At the MACE-MPA-0 (machine-learned potential) level, Zn₄NiLu (P-6m2) shows a V/N of 15.5 Å³/atom.
According to PET-OMAD-S (machine-learned potential), Ir (iridium) (I4/mmm) has a V/N of 14.5 Å³/atom. When Ir (Fm-3m) is measured, the volume is 14.15 Å³/atom (diffraction).
At the mBEEF level, PtMoZr₂ (Fm-3m) shows a V/N of 18.0 Å³/atom.
According to rev-vdW-DF2, MgAg6Al (P4/mmm) has a V/N of 17.0 Å³/atom.
According to PBEsol, delafossite copper(I) aluminate (R-3m) (-2% biaxial strain in the (11-20) plane) has a V/N of 9.7 Å³/atom. In the lab, unstrained CuAlO2 (R-3m) shows a volume of 10.04 Å³/atom (diffraction).
According to PBEsol, BiNi₆V (P4/mmm) (-2% biaxial strain in the (001) plane) has a V/N of 11.9 Å³/atom.
At the PBEsol level, PdCoMn₄V₆ (I4/mmm) shows a V/N of 11.9 Å³/atom.
At the rVV10 level, SnCl₂ (tin(II) chloride) (C2/m) shows a V/N of 27.7 Å³/atom. In the lab, SnCl2 (Pnma) shows a volume of 26.49 Å³/atom (diffraction).